Computed values

formula; space group; system; theory; remark; result; lab value
MgZnO2; Cm; neutral O vacancy (site 1 of 6), 36-atom cell; PBE0@PBE; -; "theoretical widest gap near the Fermi level 3.298 eV; theoretical gap between filled and empty levels 3.298 eV"; Mg0.5Zn0.5O (alloy): band gap = 4.5 eV (film)
monoclinic KCrC4H4O10; C2/m, monoclinic; -; SCAN0; -; "theoretical widest gap near the Fermi level 6.266 eV; theoretical gap between filled and empty levels 6.266 eV; largest spin moment on one atom 2.893 μB"; -
demicheleite-(Cl) (BiSCl); -; Sb-for-S substitution, dopant: Sb, 12.5%; HSE06@PBE; -; "theoretical widest gap near the Fermi level 1.042 eV; theoretical gap between filled and empty levels 0.565 eV; net spin moment of the cell 0.990 μB; largest spin moment on one atom 0.168 μB"; undoped BiSCl (SbSI type, Pnma): band gap = 1.89 eV
rhombohedral Li7TaO6; R3, rhombohedral; Pt-for-Li substitution (site 1 of 3), substituted fraction x = 1/28; SOGGA11-X; -; "theoretical widest gap near the Fermi level 4.815 eV; theoretical gap between filled and empty levels 4.815 eV; net spin moment of the cell 1 μB; largest spin moment on one atom 0.724 μB"; -
rhombohedral Lu2C3N6; R-3c, rhombohedral; Cd-for-Lu substitution, substituted fraction x = 1/8; SCAN+rVV10; -; "theoretical widest gap near the Fermi level 4.064 eV; theoretical gap between filled and empty levels 0.000 eV"; -
ScTlTe2; R-3m; As substituting for Te, 1 in 14; HSE06 hybrid DFT; -; "theoretical widest gap near the Fermi level 0.461 eV; theoretical gap between filled and empty levels 0.000 eV"; -
NaAuPbSe2; P-1; Tl substituting for Pb, 1 in 6; r2SCAN meta-GGA; -; "theoretical widest gap near the Fermi level 0.968 eV; theoretical gap between filled and empty levels 0.000 eV"; -
Zn6Se5Te; P31m; -; r²SCANh; -; "theoretical widest gap near the Fermi level 2.413 eV; theoretical gap between filled and empty levels 2.413 eV"; -
monoclinic Gd2O3; -; Sc-for-Gd substitution (site 1 of 3), dopant: Sc, 8.33%; DD-RSH-CAM; -; "theoretical widest gap near the Fermi level 6.170 eV; theoretical gap between filled and empty levels 6.170 eV; net spin moment of the cell 77 μB; largest spin moment on one atom 6.986 μB"; Gd2O3 (C2/m): optical gap = 5.1 eV (roughly, at an unstated temperature, by electron energy-loss spectroscopy, on a thinned polycrystal)
monoclinic CdSn3Zn2O6; Pm, monoclinic; neutral Zn vacancy (4-fold site), cell size N_atoms = 24; rVV10; -; "theoretical widest gap near the Fermi level 0.589 eV; theoretical gap between filled and empty levels 0.589 eV"; -
cubic Fr2MoAgBr6; Fm-3m, cubic; Cs-for-Fr substitution, substituted fraction x = 1/8; HSE06 hybrid DFT; -; "theoretical widest gap near the Fermi level 2.124 eV; theoretical gap between filled and empty levels 2.124 eV; net spin moment of the cell 12 μB; largest spin moment on one atom 2.575 μB"; -
Ba3Mn2WO9; P-3m1; neutral Mn vacancy, 30-atom cell; DFT (PBEsol); -; "theoretical widest gap near the Fermi level 0.500 eV; theoretical gap between filled and empty levels 0.000 eV"; -
In3Ga5As8; Fmm2; -; HSE06 hybrid DFT; -; "theoretical widest gap near the Fermi level 0.844 eV; theoretical gap between filled and empty levels 0.844 eV"; -
LiNbO3-type ZnTiO3; R3c; Cd substituting for Ti, 1 in 8; HSE06 hybrid DFT; -; "theoretical widest gap near the Fermi level 3.186 eV; theoretical gap between filled and empty levels 1.206 eV; net spin moment of the cell 2 μB; largest spin moment on one atom 0.475 μB"; undoped ZnTiO3 (R-3): band gap = 3.1 eV
orthorhombic Cd6SSe2Te3; C222, orthorhombic; -; PBE0-1/3; -; "theoretical widest gap near the Fermi level 2.474 eV; theoretical gap between filled and empty levels 2.474 eV"; -
tetragonal Li4UO5; I4/m, tetragonal; -; r2SCAN meta-GGA; -; "theoretical widest gap near the Fermi level 2.356 eV; theoretical gap between filled and empty levels 2.356 eV"; -
tetragonal Sn2TiO4; P42/mbc, tetragonal; As-for-Ti substitution, substituted fraction x = 1/4; HSE06 hybrid DFT; doubtful: the k-mesh, or the interpolation on it, may be too coarse; "theoretical widest gap near the Fermi level 0.808 eV; net spin moment of the cell 0.000 μB; largest spin moment on one atom 0.000 μB"; undoped Sn2TiO4 (P42/mbc): band gap = 1.5 eV (powder, surface photovoltage spectroscopy)
orthorhombic BaMgTe2O7; Ama2, orthorhombic; Sr-for-Ba substitution, substituted fraction x = 1/4; HSE06 hybrid DFT; -; "theoretical widest gap near the Fermi level 3.844 eV; theoretical gap between filled and empty levels 3.844 eV"; -
triclinic CaGe2O5; -; Ba-for-Ca substitution, substituted fraction x = 1/4; DD-RSH-CAM+SOC; -; "theoretical widest gap near the Fermi level 6.251 eV; theoretical gap between filled and empty levels 6.251 eV"; -
ZrSnS3Se; P3m1; -; r²SCAN+D3(BJ); -; "theoretical widest gap near the Fermi level 0.814 eV; theoretical gap between filled and empty levels 0.814 eV"; -
tetragonal CdZn2Se3; I-4m2, tetragonal; -; HSE06 hybrid DFT; -; "theoretical widest gap near the Fermi level 1.966 eV; theoretical gap between filled and empty levels 1.966 eV"; -
orthorhombic Sr2SnO4; Cmce, orthorhombic; -; TPSSh; -; "theoretical widest gap near the Fermi level 4.131 eV; theoretical gap between filled and empty levels 4.131 eV"; optical gap = 4.6 eV (roughly, at an unstated temperature, by optical absorption)
monoclinic Mg2PbSnS4; P2/m, monoclinic; neutral Sn self-interstitial, cell size N_atoms = 32; mBEEF; -; "theoretical widest gap near the Fermi level 0.479 eV; theoretical gap between filled and empty levels 0.479 eV"; -
triclinic Na2SVO4F3; P-1, triclinic; neutral H at an interstitial site, cell size N_atoms = 44; CAM-B3LYP; doubtful; theoretical widest gap near the Fermi level 3.537 eV; -
monoclinic In6Al2P5Sb3; Pm, monoclinic; Cd-for-In substitution (site 5 of 6), substituted fraction x = 1/12; HSE06 hybrid DFT; -; "theoretical widest gap near the Fermi level 0.341 eV; theoretical gap between filled and empty levels 0.000 eV"; -
cubic CaSiO3 perovskite; Pm-3m, cubic; -; DD-RSH-CAM; -; "theoretical widest gap near the Fermi level 7.582 eV; theoretical gap between filled and empty levels 7.582 eV"; -
triclinic VS2N3Br2; P-1, triclinic; neutral Br vacancy (1-fold site), cell size N_atoms = 32; HSE06+D3(BJ); doubtful: the cells may be in different spin or electronic states, so their differences needn't come from the stated change; "theoretical widest gap near the Fermi level 1.418 eV; theoretical gap between filled and empty levels 1.418 eV"; -
rhombohedral CsRb2BiF6; R3, rhombohedral; Sb-for-Bi substitution, substituted fraction x = 1/4; B3LYP; -; "theoretical widest gap near the Fermi level 5.874 eV; theoretical gap between filled and empty levels 5.874 eV"; -
Tl3TeO3F3; R3; Cd substituting for Tl (next to 3 F and 3 O), 1 in 9; HSE06 hybrid DFT; doubtful; theoretical widest gap near the Fermi level 1.428 eV; -
Si5Ge4Sn; Cm; -; HSE06 hybrid DFT; -; "theoretical widest gap near the Fermi level 0.775 eV; theoretical gap between filled and empty levels 0.775 eV"; -
trigonal RbAg3CdC6N6; P312, trigonal; neutral Cd antisite on the Ag site, cell size N_atoms = 34; r²SCAN+D3(BJ); -; "theoretical widest gap near the Fermi level 2.067 eV; theoretical gap between filled and empty levels 0.000 eV"; -
α-Al2O3; R-3c; -; mBJ; -; "theoretical widest gap near the Fermi level 7.991 eV; theoretical gap between filled and empty levels 7.991 eV"; band gap = 9.0 eV